First-principles data

Calculations on ZrSnSe4 (I-4) (+3% biaxial strain in the (110) plane) with SevenNet-0 (machine-learned potential) yield a volume of 34.6 Å³/atom.

Calculations on B2 AlSc with MACE-MPA-0 (machine-learned potential) yield a volume of 19.6 Å³/atom.

With PET-OMAD-S (machine-learned potential), we obtain for tetragonal vanadium disilicide (No. 139) a volume of 12.5 Å³/atom. When VSi2 (P6422) is measured, the volume is 12.82 Å³/atom (diffraction).

Calculations on cubic AlB3P4 (No. 215) (+3% uniaxial deformation along [111]) with MACE-MPA-0 (machine-learned potential) yield a volume of 13.6 Å³/atom.

With PET-OMat-S (machine-learned potential), we obtain for Na2CoSnO4 (C2/m) (+2% biaxial strain in the (001) plane) a volume of 12.2 Å³/atom.

Calculations on monoclinic Nb2ZrN3 (No. 12) with DFT-PBEsol yield a volume of 10.9 Å³/atom.

With DFT-PBEsol, we obtain for HfTiCSi (Pmn21) (-2.4% biaxial strain in the (001) plane) a volume of 12.9 Å³/atom.

With DFT-PBEsol, we obtain for orthorhombic Al2TiLa3O9 (No. 65) a volume of 11.2 Å³/atom.